- scheelite CaWO4: HSE06 computed minimum vertical band gap 5.743 eV
- KMg4As3 (P4/mmm, No. 123): GW (G₀W₀@HSE06) computed minimum vertical band gap 2.344 eV
- FeC4O4 (Ibam, No. 72): r2SCAN+rVV10 computed minimum vertical band gap 2.384 eV
- AgScSe2 (P4_2/m, No. 84): r2SCAN0 computed minimum vertical band gap 4.342 eV
- InAl4PSb4 (I-4, No. 82), external pressure of 0.5 GPa: HSE06 computed minimum vertical band gap 2.090 eV
- ScNbO4 (Cmmm, No. 65), uniaxial [100] strain of -1.6%: PBEsol computed minimum vertical band gap 2.277 eV; vs expt.: unstrained ScNbO4 (monoclinic wolframite-type, P2/c): band gap = 4.8 eV (powder, UV-vis diffuse reflectance)
- C6H4BrNO3 (P2_1/c, No. 14), external pressure of 3 GPa: HSE06+D3 computed minimum vertical band gap 2.141 eV
- Na2TlSbO4 (I-42m): BLYP computed minimum vertical band gap 2.722 eV
- Sc2P2Se3Te3 (Pm, No. 6), external pressure of 4 GPa: HSE06 computed minimum vertical band gap 0.437 eV
- V2Mn3CoSn2 (R3m): HSE06 (remark: doubtful) computed minimum vertical band gap 1.326 eV
- Cs2SI2Br4 (I4/mmm, No. 139): WC computed minimum vertical band gap 1.428 eV
- C4H2N2O4 (P2_1/c, No. 14), external pressure of 4.5 GPa: r2SCAN+rVV10 computed minimum vertical band gap 2.338 eV